Calculated properties

We ran r²SCANh on Ga15 O32 Sc1 Zn8 (No. 166) and found that its V/N is 10.3 A^3/atom.

We ran r²SCAN+D4 on N1 O4 Y1 (No. 54) and found that its V/N is 11.5 A^3/atom.

We ran r²SCAN on MnNiSi (Pnma) and found that its V/N is 12.0 A^3/atom.

When B16 Mn1 O48 Sr7 Zr8 (No. 148) is calculated with r²SCAN0, the V/N is 11.9 A^3/atom.

When As8 In7 Pd1 S32 (No. 5) is calculated with r²SCAN+rVV10, the V/N is 25.0 A^3/atom.

When alpha-BaCu<sub>2</sub>Se<sub>2</sub> is calculated with HSE06+D3, the V/N is 20.6 A^3/atom. As measured, it has a volume of 21.75 Å³/atom (diffraction).

We ran HSE06 on ZnGaPS (R3m) and found that its V/N is 20.2 A^3/atom.

We ran r²SCAN on S3 Se2 Y6 (No. 12) and found that its V/N is 23.7 A^3/atom.

We ran r²SCAN+rVV10 on Bi3 Yb4 (No. 220) and found that its V/N is 29.9 A^3/atom.

We ran r²SCAN on Ni1 O56 Si8 V15 (No. 146) and found that its V/N is 13.5 A^3/atom.

When In7 O32 Sc1 V8 (No. 12) (spin-restricted) is calculated with HSE06, the V/N is 13.6 A^3/atom.

We ran r²SCAN on Ba1 O4 Sr3 (No. 221) and found that its V/N is 18.3 A^3/atom.

When Ag1 Pd1 Y1 (No. 63) (spin-restricted) is calculated with r²SCAN, the V/N is 20.8 A^3/atom.

We ran r²SCAN on Au2 Pd5 Y1 (No. 139) and found that its V/N is 16.7 A^3/atom.

We ran HSE06+D3 on Al2 As4 Cd1 Sn1 (No. 121) and found that its V/N is 24.4 A^3/atom.

We ran r²SCAN on Ho1 Nd3 O6 (No. 148) and found that its V/N is 16.6 A^3/atom.